Task: estimate the PBEsol result for tetragonal YTiRuAg in No. 99 (remark: doubtful).
Answer: free-carrier plasma energy in the c direction 3.661 eV

Q: What does r²SCAN give for tetragonal Hf$_2$NbGa in No. 123 (remark: doubtful)?
A: The free-carrier plasma energy in the c direction is 3.254 eV and the out-of-plane (c-axis) ρλ product is 18.44 10⁻¹⁶ Ω m².

Task: estimate the PBEsol result for rhombohedral BaAu$_2$In in No. 166 (remark: doubtful).
Answer: free-carrier plasma energy in the c direction 3.228 eV and out-of-plane (c-axis) ρλ product 26.52 10⁻¹⁶ Ω m²

Task: estimate the PBEsol result for rhombohedral Ti$_2$GaN in No. 160.
Answer: free-carrier plasma energy in the c direction 2.716 eV, product of resistivity and electron mean free path, averaged over directions 14.90 10⁻¹⁶ Ω m², basal-plane ρλ 13.23 10⁻¹⁶ Ω m², out-of-plane (c-axis) ρλ product 19.92 10⁻¹⁶ Ω m², energy per atom referenced to the P63/mmc structure 27.63 meV atom⁻¹ and Voigt-Reuss-Hill Poisson ratio ν$_{VRH}$ 0.220

Task: estimate the r²SCAN result for In3NPSb in P3m1 (remark: doubtful).
Answer: free-carrier plasma energy in the c direction 1.131 eV

Task: estimate the PBEsol result for rhombohedral Cd$_2$InN in No. 166 (remark: doubtful).
Answer: free-carrier plasma energy in the c direction 3.988 eV and out-of-plane (c-axis) ρλ product 17.76 10⁻¹⁶ Ω m²

Task: estimate the PBEsol result for HfZr2Pd in P4/mmm (remark: doubtful).
Answer: free-carrier plasma energy in the c direction 3.854 eV and out-of-plane (c-axis) ρλ product 13.14 10⁻¹⁶ Ω m²

Q: What does r²SCAN give for tetragonal MgLa$_2$InN in No. 123 (remark: doubtful)?
A: The free-carrier plasma energy in the c direction is 2.213 eV.

Task: estimate the PBEsol result for tetragonal TaPd$_2$Cu in No. 139 (remark: doubtful).
Answer: free-carrier plasma energy in the c direction 2.590 eV

Q: What does PBEsol give for tetragonal CoCuAl$_2$ in No. 123 (in the TiCuAl$_2$ lattice)?
A: The free-carrier plasma energy in the c direction is 6.369 eV, the product of resistivity and electron mean free path, averaged over directions is 9.448 10⁻¹⁶ Ω m² and the out-of-plane (c-axis) ρλ product is 7.331 10⁻¹⁶ Ω m².

Q: What does PBEsol give for tetragonal NbW$_2$Pd$_3$ in No. 123 (remark: doubtful)?
A: The free-carrier plasma energy in the c direction is 5.350 eV and the out-of-plane (c-axis) ρλ product is 10.89 10⁻¹⁶ Ω m².

Q: What does PBEsol give for tetragonal ScPd$_2$Cu in No. 139 (remark: doubtful)?
A: The free-carrier plasma energy in the c direction is 5.952 eV.

Q: What does PBEsol give for PdCoO$_2$ delafossite (remark: doubtful: two programs disagree under PBEsol)?
A: The free-carrier plasma energy in the c direction is 0.337 eV and the out-of-plane (c-axis) ρλ product is 1956 10⁻¹⁶ Ω m².
Experiment gives it a plasma energy of 0.285 eV (single crystal, along c, 295 K, polarized reflectance).

Task: estimate the r²SCAN result for tetragonal Au$_5$Al in No. 123 (in the Pt$_5$Al lattice) (remark: doubtful).
Answer: free-carrier plasma energy in the c direction 7.348 eV

Q: What does PBEsol give for trigonal Ca$_2$Zn$_3$ in No. 164 (remark: doubtful)?
A: The free-carrier plasma energy in the c direction is 4.051 eV.

Task: estimate the PBEsol result for trigonal In$_2$GaTe$_3$ in No. 164 (-2% equibiaxial strain in (0001)) (remark: doubtful).
Answer: free-carrier plasma energy in the c direction 6.320 eV and energy relative to the unstrained structure 4.162 meV atom⁻¹

Q: What does r²SCAN give for trigonal In$_2$NAs in No. 156 (remark: doubtful)?
A: The free-carrier plasma energy in the c direction is 1.595 eV.

Q: What does r²SCAN give for rhombohedral SrAu$_2$Al in No. 166 (in the SrPt$_2$Al lattice) (remark: doubtful)?
A: The free-carrier plasma energy in the c direction is 2.659 eV and the out-of-plane (c-axis) ρλ product is 47.43 10⁻¹⁶ Ω m².

Task: estimate the PBEsol result for tetragonal CaAuSi$_3$ in No. 107 (in the CaCuSi$_3$ lattice) (remark: doubtful).
Answer: free-carrier plasma energy in the c direction 3.215 eV and out-of-plane (c-axis) ρλ product 36.83 10⁻¹⁶ Ω m²

Task: estimate the PBEsol result for V2AlC in R3m.
Answer: free-carrier plasma energy in the c direction 2.189 eV, product of resistivity and electron mean free path, averaged over directions 11.94 10⁻¹⁶ Ω m², basal-plane ρλ 9.015 10⁻¹⁶ Ω m², out-of-plane (c-axis) ρλ product 34.05 10⁻¹⁶ Ω m², energy per atom referenced to the P63/mmc structure 13.10 meV atom⁻¹ and Voigt-Reuss-Hill Poisson ratio ν$_{VRH}$ 0.196
When V2AlC (211 MAX phase, P63/mmc) is measured, the Poisson's ratio is 0.2.

Task: estimate the PBEsol result for rhombohedral BaSrCuGa in No. 160 (remark: doubtful).
Answer: free-carrier plasma energy in the c direction 2.184 eV and out-of-plane (c-axis) ρλ product 30.73 10⁻¹⁶ Ω m²

Task: estimate the PBEsol result for Cu2PtIn in I4/mmm (remark: doubtful).
Answer: free-carrier plasma energy in the c direction 7.997 eV

Q: What does r²SCAN give for SrPtCuZn in R3m (remark: doubtful)?
A: The free-carrier plasma energy in the c direction is 2.737 eV.

Q: What does PBEsol give for tetragonal CaZrSb in No. 129 (remark: doubtful)?
A: The free-carrier plasma energy in the c direction is 0.740 eV and the out-of-plane (c-axis) ρλ product is 444.2 10⁻¹⁶ Ω m².